{"compound": "Ge3Si3N8", "space_group": "No. 174", "system": "+1% equibiaxial strain in (0001)", "method": "PBEsol", "strain normal to the (0001) plane [%]": -0.408}
{"compound": "Mo3S5Te", "system": "sheet", "method": "HSE06", "theoretical smallest direct gap [eV]": 2.193}
{"compound": "LaZnSn", "space_group": "No. 46", "method": "PBEsol", "formation energy [eV/atom]": -0.56}
{"compound": "Ga4AlP4As", "space_group": "Imm2", "method": "PBEsol", "hole mass (harmonic mean over directions) [m_e]": 0.211}
{"compound": "Ni3Zn3GaSb", "space_group": "Amm2", "method": "PBEsol", "lattice constant a [Å]": 4.225, "lattice constant b [Å]": 5.417, "lattice constant c [Å]": 9.434, "density [g/cm³]": 8.671, "mean distance to the nearest neighbour [Å]": 2.505, "shortest distance from Ga to its first shell of neighbours [Å]": 2.476}
{"compound": "marcasite-type RuP2", "method": "PBE", "theoretical band gap [eV]": 0.49, "experiment": "optical gap = 0.8 eV (300 K, direct)"}
{"compound": "Sr2ZnH6", "space_group": "No. 139", "method": "r2SCAN", "electron effective mass [m_e]": 0.43}
{"compound": "Pb3Ge13", "space_group": "No. 156", "method": "PBE", "density [g/cm³]": 5.958, "mean distance to the nearest neighbour [Å]": 2.551, "lattice constant a [Å]": 4.228, "lattice constant c [Å]": 28.18, "mean distance from the Pb site to its 4 nearest neighbours [Å]": 2.714}
{"compound": "AlLuO3", "space_group": "No. 12", "method": "MACE-MPA-0+D3(BJ) (machine-learned potential)", "formation energy [eV/atom]": -3.38}
{"compound": "In2Ga3N5", "space_group": "No. 5", "system": "uniaxial strain ∥ [010]: -3%, transverse dimensions constant", "method": "PBEsol", "hole mass (harmonic mean over directions) [m_e]": 0.214, "energy relative to the unstrained cell [meV/atom]": 9.116}
{"compound": "AlB3P4", "space_group": "No. 215", "system": "uniaxial strain ∥ [111]: +1%", "method": "PBEsol", "lowest optical phonon at the zone centre (negative if imaginary) [cm⁻¹]": 207.9}
{"compound": "Li2TaNbO6", "space_group": "No. 146", "system": "uniaxial strain ∥ [1-100]: +1.6%", "method": "PET-OMAD-S (machine-learned potential)", "volume [Å³/atom]": 10.6}
{"compound": "t-HfO2", "method": "PBEsol", "energy relative to the Pbca structure [meV/atom]": 37.48}
{"compound": "IrRuCo2", "space_group": "No. 123", "method": "LDA (VWN)", "magnetic moment [μB/atom]": 0.42}
{"compound": "Ga4AlSb5", "space_group": "No. 119", "method": "PET-MAD-S 1.6 (machine-learned potential)", "lowest optical phonon at the zone centre (negative if imaginary) [cm⁻¹]": 45.19}
{"compound": "TaS2", "space_group": "No. 205", "method": "PBE+D3(BJ)", "formation energy [eV/atom]": -0.75, "experiment": "TaS2 (phase not stated): formation enthalpy = -84.6 kcal/mol (298 K)"}
{"compound": "AgInS2", "space_group": "No. 140", "method": "r2SCAN", "density [g/cm³]": 5.632, "mean distance to the nearest neighbour [Å]": 2.641, "lattice constant a [Å]": 7.213, "lattice constant c [Å]": 6.502, "mean distance from the Ag site to its 10 nearest neighbours [Å]": 3.127, "experiment": "AgInS2 (chalcopyrite, I-42d): density = 5 g/cm³ (X-ray)"}
{"compound": "Sc5InN6", "space_group": "No. 10", "system": "uniaxial strain ∥ [010]: +2%", "method": "PW91", "hole mass (harmonic mean over directions) [m_e]": 0.453}
{"compound": "WMoRu6", "space_group": "No. 187", "system": "uniaxial strain ∥ [0001]: -1%", "method": "PET-OMAD-S (machine-learned potential)", "volume [Å³/atom]": 13.7}
{"compound": "LiFeS2", "space_group": "No. 12", "system": "+3% (001) biaxial strain, out-of-plane dimension fixed", "method": "PET-OMat-S (machine-learned potential)", "energy relative to the unstrained cell [meV/atom]": 17.93, "mean in-plane stress, positive in tension [GPa]": 6.165}
{"compound": "Ba2SnTiO6", "space_group": "Fm-3m", "method": "HSE06", "theoretical band gap [eV]": 4.45}
{"compound": "SiC", "space_group": "No. 156", "system": "+1.5% (0001) biaxial strain, out-of-plane dimension fixed", "method": "GFN1-xTB (tight binding)", "theoretical smallest direct gap [eV]": 2.923, "experiment": "unstrained SiC (3C, F-43m): smallest direct gap = 6.0 eV (298 K)"}
{"compound": "LaAu2Si2", "space_group": "No. 139", "method": "PBE", "volume [Å³/atom]": 19.8, "experiment": "volume = 19.15 Å³/atom (diffraction)"}
{"compound": "MgCdSn2O6", "space_group": "No. 31", "method": "PBEsol", "electron effective mass [m_e]": 0.21}
{"compound": "cubic CdF2", "system": "uniaxial strain ∥ [110]: -3%", "method": "PBEsol", "static dielectric constant": 8.1, "experiment": "unstrained CdF2 (Fm-3m): static permittivity = 8.33 (300 K, at 0.1-10 MHz)"}
{"compound": "GeSiS4", "space_group": "No. 82", "method": "WC", "hole mass (harmonic mean over directions) [m_e]": 1.168}
{"compound": "NbVCN", "space_group": "Pmm2", "system": "at 4 GPa", "method": "PET-MAD-S 1.6 (machine-learned potential)", "volume [Å³/atom]": 9.9}
{"compound": "PbSb4Te7", "space_group": "No. 164", "method": "PBE+D3(BJ)", "remark": "doubtful: the gap is so narrow that the bands may be crossed or inverted", "theoretical band gap [eV]": 0.03}
{"compound": "InAlP2", "space_group": "No. 115", "system": "uniaxial strain ∥ [110]: -0.5%", "method": "PBE", "mean transverse strain [%]": 0.172}
{"compound": "Zn2SnGeO6", "space_group": "R3", "system": "-0.8% biaxial strain in the (0001) plane", "method": "rigid-ion Morse (force field)", "volume [Å³/atom]": 10.1}
{"compound": "SiGeSeS3", "space_group": "No. 1", "method": "GLLB-SC", "theoretical band gap [eV]": 3.35}
{"compound": "HfTaV2S8", "space_group": "No. 10", "method": "LDA", "mean distance from the Ta site to its 6 nearest neighbours [Å]": 2.418}